First-principles data

trigonal KMgPCl₆ in P312 / PBEsol (remark: doubtful: two programs disagree under PBEsol) / static relative permittivity: 17.1
rhombohedral AcGaF₆ in R3̄m, at 8 GPa / r²SCAN / static relative permittivity: 9.6
orthorhombic SrO₂ in Cmcm, +1.5% axial strain in the [001] direction / r²SCAN+D3(BJ) / static relative permittivity: 6.7
ZnCd2Al2S6 in P1 / r²SCAN / static relative permittivity: 8.1
monoclinic SiGe₅P₈ in Cc / PBEsol (remark: doubtful) / static relative permittivity: 22.4
tetragonal YCuOS in P4/nmm, at 5 GPa / r²SCAN / static relative permittivity: 16.8
trigonal CsTlTe in P3m1 / r²SCAN / static relative permittivity: 10.6
rhombohedral Mg₂HgZnS₄ in R3m / r²SCAN / static relative permittivity: 9.5
tetragonal AuZn₂AlTe₄ in I4̄2m, constrained to the AgZn₂AlTe₄ lattice / PBEsol (remark: doubtful) / static relative permittivity: 13.4
chalcopyrite-type CuPN₂ / GAM / static relative permittivity: 11.5
tetragonal MgZn₄S₅ in I4̄m2 / r²SCAN / static relative permittivity: 8.1
Ba2LaNbO6 in C2/m, +2% uniaxial strain along [010], other dimensions held / r²SCAN+D3(BJ) / static relative permittivity: 58.1 [measured: unstrained Ba2LaNbO6 (C2/m): static permittivity = 45 (Hakki-Coleman resonator)]
rock salt MgSe in Fm3̄m, -4.5% [111] uniaxial strain, lateral dimensions fixed / r²SCAN / static relative permittivity: 14.5
Sr4N2BrI in R-3m / PBEsol / static relative permittivity: 15.6
2H-SiC in P6₃mc, sheared by +4.5% between the [11̄00] and [112̄0] axes / r²SCAN / static relative permittivity: 10.0 [measured: unstrained SiC (4H, P63mc): static permittivity = 10.3]
alpha′-Ga₂S₃ in Cc, at 4 GPa / PBEsol / static relative permittivity: 10.9 [measured: Ga2S3 (γ, F-43m) at ambient pressure: static permittivity = 7.5 (298 K, infrared reflectivity)]
double perovskite Ba2ScNbO6 in Fm-3m / PBEsol / static relative permittivity: 52.9 [measured: Ba2ScNbO6 (phase not stated): static permittivity = 35.7 (ceramic, microwave)]
monoclinic BaSr₂Zn₃O₆ in C2, at 1.5 GPa / r²SCAN / static relative permittivity: 12.3
monoclinic K₂Li₃I₅ in C2/m / PBEsol / static relative permittivity: 8.3
monoclinic K₃Sc₃Se₂STe₃ in Cm, -0.8% axial strain in the [100] direction / r²SCAN / static relative permittivity: 14.3
Lu4N2S2Se in C2/m / PBEsol / static relative permittivity: 15.4
Pb2HfZrO6 in R3 / r²SCAN / static relative permittivity: 14.9
hexagonal AgCuAl₂O₄ in P6̄m2, biaxially strained by -3.6% in the (0001) plane, cell otherwise fixed / LDA+U / static relative permittivity: 10.0
monoclinic Li₂SiSe₂S in Cc / PBEsol / static relative permittivity: 7.5